Sc₃GeSi₄ [Amm2, #38] was studied in r2SCAN, where its volume equals 17 Å³/atom.

Within r2SCAN, VRb₂PN₄ [F4̄3m, #216] is found to have a volume of 15 Å³/atom.

LiBiGa6O12 [R-3] was studied in r2SCAN+rVV10, where its volume equals 11 Å³/atom.

Pd2Pt3 [R-3m] was studied in r2SCAN, where its volume equals 15 Å³/atom.

Within r2SCAN, Cs2AuTi9N12 [P-1] is found to have a volume of 16 Å³/atom.

Within PBEsol, V₅Zn₆Li₅NaSbO₂₄ [P1, #1] is found to have a volume of 13 Å³/atom.

Ag₂Te [Cc, #9] (NSP calculation) was studied in r2SCAN+rVV10, where its volume equals 24 Å³/atom. Measurements on Ag2Te (P21/c) find a volume of 22.56 Å³/atom (297 K, diffraction).

Within HSE06, Al₆Ba₄O₁₃ [I4̄3m, #217] is found to have a volume of 18 Å³/atom.

Within r2SCAN+rVV10, Al₈Ga₂₃NiZrSb₃₂ [Cm, #8] is found to have a volume of 28 Å³/atom.

PdMg₆Te₃₅O₇₈ [P1, #1] was studied in r2SCAN, where its volume equals 14 Å³/atom.

Within HSEsol, Cd₈Hg₄Mg₃TlS₁₆ [P4̄2m, #111] is found to have a volume of 25 Å³/atom.

FeO₂H [P1̄, #2] was studied in r2SCAN+U, where its volume equals 9 Å³/atom. Measurements on FeO2H (Cmc21) find a volume of 9.31 Å³/atom (diffraction).

Within r2SCAN, SnAlLiSiN₄ [Pc, #7] is found to have a volume of 11 Å³/atom.

Zn₂La₄O [I4/mmm, #139] was studied in r2SCAN+rVV10, where its volume equals 27 Å³/atom.

ilmenite-type MnZnO₃ was studied in r2SCAN, where its volume equals 10 Å³/atom.

Within r2SCAN, Sr₂₁B₆N₂₀ [P2, #3] is found to have a volume of 18 Å³/atom.